Task: estimate the HSE06 result for AgYAl (space group P63/mmc) (on the lattice of MgYAl).
Answer: calculated band-gap energy 0.00 eV

Q: What does PBEsol give for Ag<sub>3</sub>CaMgSc (space group I4/mmm, tetragonal)?
A: The calculated band-gap energy is 0.00 eV.

Q: What does HSE06 give for NbPO5 (space group P4/nmm) (+1.6% biaxial strain in the (100) plane, other dimensions held)?
A: The calculated band-gap energy is 4.93 eV.

Q: What does B3PW91 give for 1T-HfS<sub>2</sub> (+1% (0001) biaxial strain)?
A: The calculated band-gap energy is 2.41 eV.
Experimentally, unstrained HfS2 (1T octahedral layered, P-3m1) has a band gap of 1.96 eV.

Task: estimate the r2SCAN result for ScAuAg (space group I4mm) (+2% uniaxial strain along [110]).
Answer: calculated band-gap energy 0.00 eV

Task: estimate the GW (G₀W₀@PBEsol) result for half-Heusler PdSnZr (+1% (111) biaxial strain).
Answer: calculated band-gap energy 0.59 eV

Task: estimate the HISS result for SnTe (space group R-3m, rhombohedral) (+1.5% (0001) biaxial strain).
Answer: calculated band-gap energy 0.00 eV
In experiments on unstrained SnTe (NaCl type, Fm-3m), the band gap is 0.18 eV (300 K).

Task: estimate the PBEsol result for SrRhF6 (space group R-3) (on the lattice of CaRhF6).
Answer: calculated band-gap energy 0.00 eV

Q: What does HSE06 give for Pd5ZnSe (space group P4/mmm)?
A: The calculated band-gap energy is 0.00 eV.

Task: estimate the LDA result for MgSc2Zr (space group P4mm).
Answer: calculated band-gap energy 0.00 eV

Q: What does r²SCAN+D3(BJ) give for Rb2GaScO4 (space group P2/m) (on the lattice of K2GaScO4)?
A: The calculated band-gap energy is 3.96 eV.

Task: estimate the LDA result for GaHfNiPt (space group P-6m2, hexagonal).
Answer: calculated band-gap energy 0.00 eV

Task: estimate the HSE06 result for MgSSe<sub>4</sub>Zn<sub>4</sub> (space group R3m, rhombohedral) (under 1.5 GPa).
Answer: calculated band-gap energy 2.68 eV

Task: estimate the PBEsol result for Ti3Se (space group Cmcm).
Answer: calculated band-gap energy 0.00 eV

Q: What does WC give for Ga<sub>2</sub>ScSr (space group Amm2, orthorhombic)?
A: The calculated band-gap energy is 0.00 eV.

Q: What does r2SCAN give for Al<sub>8</sub>NiRh<sub>3</sub> (space group Pm-3m, cubic)?
A: The calculated band-gap energy is 0.00 eV.

Task: estimate the B1WC result for AlCoLiV (space group F-43m, cubic) ((001) biaxial strain, ε<sub>∥</sub> = +2.4%, ε<sub>⊥</sub> = 0).
Answer: calculated band-gap energy 0.93 eV

Q: What does HISS give for CaO<sub>4</sub>Rb<sub>2</sub>Th (space group P2/m, monoclinic)?
A: The calculated band-gap energy is 5.25 eV.

Task: estimate the HSE06 result for Br<sub>4</sub>CsInRb<sub>2</sub> (space group P2/m, monoclinic) (+1.2% axial strain in the [010] direction).
Answer: calculated band-gap energy 4.00 eV

Task: estimate the HSE06 result for CdClO<sub>2</sub>Sb (space group P2<sub>1</sub>/m, monoclinic).
Answer: calculated band-gap energy 3.49 eV

Q: What does HSE12 give for BeCu<sub>2</sub>GeS<sub>4</sub> (space group I-42m, tetragonal)?
A: The calculated band-gap energy is 2.16 eV.

Q: What does r2SCAN give for Pb<sub>2</sub>Ru (space group I4/mcm, tetragonal) (under 6 GPa)?
A: The calculated band-gap energy is 0.00 eV.

Task: estimate the HSE06 result for Mg<sub>2</sub>NiSc<sub>2</sub> (space group I4/mmm, tetragonal).
Answer: calculated band-gap energy 0.00 eV

Q: What does r²SCAN+SOC give for PbGe7 (space group P-4m2)?
A: The calculated band-gap energy is 0.00 eV.